First-principles data

According to DFT-HSE06, rhombohedral Sr2PdTiO6 in R-3 has a theoretical E_gap of 2.38 eV. At the DFT-HSE06 level, tetragonal ZnCN2 (zinc cyanamide) in I-42d shows a theoretical E_gap of 4.90 eV. In experiments on it, the band gap is 4.32 eV (indirect gap). According to DFT-HSE06, LiZnN in F-43m has a theoretical E_gap of 1.95 eV. Measurements on it find a band gap of 1.98 eV (photoacoustic spectroscopy). At the DFT-HSE06 level, orthorhombic BiSc6Se4 in Cmcm shows a theoretical E_gap of 0.00 eV. According to GW (G₀W₀@r2SCAN), chalcopyrite silver aluminium telluride (start: r²SCAN) has a theoretical E_gap of 2.31 eV. In the lab, it shows a band gap of 2.27 eV (chalcopyrite, 300 K). According to r2SCAN+rVV10, Y5AlS4 in I4/m has a theoretical E_gap of 0.00 eV. At the DD-RSH-CAM with spin-orbit coupling level, monoclinic ThTa2O7 in C2/m shows a theoretical E_gap of 5.26 eV. According to DFT-r2SCAN, BaSiF6 in R-3m has a theoretical E_gap of 8.79 eV.